Calculated properties

When Cu3Au-type Zn$_3$Mn (AFM, alternating (110) planes) is calculated with RPBE (remark: doubtful: it includes the strain energy of another functional's geometry), the energy referenced to the solution from a ferromagnetic initial guess is -47.38 meV per Mn atom.

When Ge$_2$SiN$_4$ [No. 160] (biaxially strained by +4.5% in the (11-20) plane) is calculated with PBEsol, the volume is 10.1 A^3/atom.

We ran SevenNet-l3i5 (machine-learned potential) on ordered Hf$_{0.5}$Ti$_{0.5}$Ge [No. 11] and found that its lowest Γ-point phonon frequency excluding acoustic modes (imaginary reported as negative) is 90.66 cm⁻¹.

We ran PBEsol on Si$_3$TiO$_8$ [No. 215] and found that its calculated bandgap energy is 2.72 eV.

When Ti$_2$CoP$_2$Cl$_2$ [No. 8] is calculated with PBE, the DOS within ~0.2 eV of E$_F$ is 0.790 states/eV per atom.

When NiZrSi$_2$ [No. 26] ((100) biaxial strain, ε$_∥$ = +1.5%, ε$_⊥$ = 0) is calculated with r²SCAN, the mean NN distance is 2.465 angstrom, the shortest center-to-vertex distance in the Zr coordination polyhedron is 2.767 angstrom and the longest Zr bond length in the first coordination shell is 3.138 angstrom.

When Hf5Zr2C7 [C2/m] (-2% biaxial strain in the (100) plane) is calculated with PBEsol, the longest Zr bond length in the first coordination shell is 2.312 angstrom and the relative change in the (100) interplanar spacing is 1.133 %.

When α-PbO2-type SnO2 [Pbcn] is calculated with PBEsol, the lattice parameter a is 4.748 angstrom, the lattice parameter b is 5.757 angstrom, the c lattice constant is 5.254 angstrom, the density ρ is 6.971 g/cm³, the mean NN distance is 2.043 angstrom and the shortest center-to-vertex distance in the O coordination polyhedron is 2.043 angstrom. As measured, it has a = 4.714, b = 5.727, c = 5.214 Å (powder, X-ray diffraction, on the paper's own axes). As measured, SnO2 (cassiterite, P42/mnm) has a density of 7 g/cm³ (synthetic).

When ordered Cd$_{0.25}$Zn$_{0.75}$Te [No. 156] is calculated with MACE-MPA-0 (machine-learned potential), the ΔE$_f$ is -0.48 eV/atom.

We ran r²SCAN on Sc3C2Cl [P-3m1] and found that its calculated smallest direct gap is 0.809 eV.

We ran r2SCAN+rVV10 on Ga$_3$In$_5$Se$_6$S$_2$ [No. 156] and found that its calculated bandgap energy is 0.91 eV.

When ZrHfS$_2$Se$_2$ [No. 156] ((0001) biaxial strain, ε$_∥$ = +2.4%, ε$_⊥$ = 0) is calculated with r2SCANh, the calculated smallest direct gap is 1.927 eV.